When tetragonal TlV2Se2 (I4/mmm) is calculated with PBEsol, the average volume per atom is 20.0 Å^3/atom.

We ran r2SCAN on hexagonal GdZrNbB6 (P6_3/mmc) and found that its formation energy is -0.79 eV per atom.

We ran r²SCAN+U on monoclinic NaCrTi3O8 (Cm) and found that its formation energy is -2.99 eV per atom.

We ran r2SCAN on triclinic Lu2Zr3O9 (P1) and found that its mass per unit volume is 7.42 g/cm3, its energy relative to competing phases is 29 meV per atom and its cohesive energy E_c is 7.43 eV per atom.

We ran PBE on orthorhombic Na2LiCuSe2 (Ibam) and found that its average volume per atom is 19.7 Å^3/atom.

When trigonal NaTi6Cl16 (P-3m1) is calculated with r²SCAN+rVV10, the formation energy is -1.98 eV per atom.

When tetragonal Lu2MgGe2 (P4/mbm) is calculated with r2SCAN, the magnetization M is 0.00 μB/atom.

When Cs6BrCl (Fm-3m) is calculated with r²SCAN+rVV10, the mass per unit volume is 2.17 g/cm3, the cohesive energy E_c is 1.91 eV per atom and the DOS at the Fermi level is 0.677 per eV per atom.

When monoclinic Li2SeO4·H2O (P2_1) is calculated with r²SCAN+rVV10, the average volume per atom is 10.9 Å^3/atom. As measured, it has a volume of 11.30 Å³/atom (293 K, diffraction).

When AuIrF8 (C2) is calculated with PBE, the magnetization M is 0.20 μB/atom.

When trigonal Al2WO6 (P-31m) is calculated with r2SCAN, the bulk modulus B is 270 GPa.

When orthorhombic CdFeF5 (Immm) is calculated with r²SCAN+U, the formation energy is -2.54 eV per atom.

We ran r2SCAN on hexagonal Mn3Cu3SbAs2 (P-62m) and found that its average volume per atom is 16.2 Å^3/atom.

We ran r²SCAN+rVV10 on CuAu-type InGaAs2 and found that its magnetization M is 0.00 μB/atom.

We ran r²SCAN+rVV10 on tetragonal LiBeBN2 (I-4m2) and found that its calculated smallest direct band-gap energy E_g,dir is 4.28 eV.

We ran r2SCAN on CeW2B6 (Immm) and found that its bulk modulus B is 261 GPa.

When trigonal TiBeBN (P-3m1) is calculated with r2SCAN, the calculated VBM–CBM gap is 0.00 eV.

When CsCu3P2 (P63/mmc) is calculated with HSE06, the calculated smallest direct band-gap energy E_g,dir is 1.61 eV.

When ZnSiTe3 (C2/m) is calculated with r2SCAN, the formation energy is -0.24 eV per atom.

We ran PBE on monoclinic YSc5Ni2 (P2_1/m) and found that its mass per unit volume is 4.15 g/cm3, its energy relative to competing phases is 13 meV per atom, its cohesive energy E_c is 4.56 eV per atom and its DOS at the Fermi level is 1.19 per eV per atom.

When orthorhombic AgHgTeI (Pmma) is calculated with HSE06+D3, the calculated VBM–CBM gap is 2.15 eV.

We ran r2SCAN on orthorhombic Ca2CoNiSi6 (Amm2) and found that its mass per unit volume is 3.85 g/cm3, its energy relative to competing phases is 38 meV per atom, its cohesive energy E_c is 4.61 eV per atom and its DOS at the Fermi level is 0.27 per eV per atom.

When trigonal TiVCr2C4 (P-3m1) is calculated with r2SCAN, the magnetization M is 0.00 μB/atom.

We ran r²SCAN+U+rVV10 on CoTeO4 (Pnc2) and found that its formation energy is -1.23 eV per atom.